First-principles data

r2SCAN+U run on PdV2O6 [P-1, triclinic] finished: mean atomic volume = 11.4 A^3/atom
r2SCAN run on Sc5Pt4Hg [R-3m] finished: mean atomic volume = 18.4 A^3/atom
r2SCAN run on CdHfO3 (cadmium hafnate) [Pnma, orthorhombic] finished: mean atomic volume = 12.4 A^3/atom
r2SCAN run on KZn4Sb3O12 [R3, rhombohedral] finished: mean atomic volume = 12.6 A^3/atom; vs expt.: volume = 12.44 Å³/atom (293 K, diffraction)
HSEsol run on SrCa2CdO4 [Cmmm] finished: mean atomic volume = 13.9 A^3/atom
r2SCAN+D4 run on Sc4Ir3 [R-3m, rhombohedral] finished: mean atomic volume = 18.4 A^3/atom
r2SCAN+rVV10 run on Mo9NiSi6 [Cm, monoclinic] finished: mean atomic volume = 13.9 A^3/atom
r2SCAN run on Ba3Ru2O9 [R-3m, rhombohedral] finished: mean atomic volume = 13.8 A^3/atom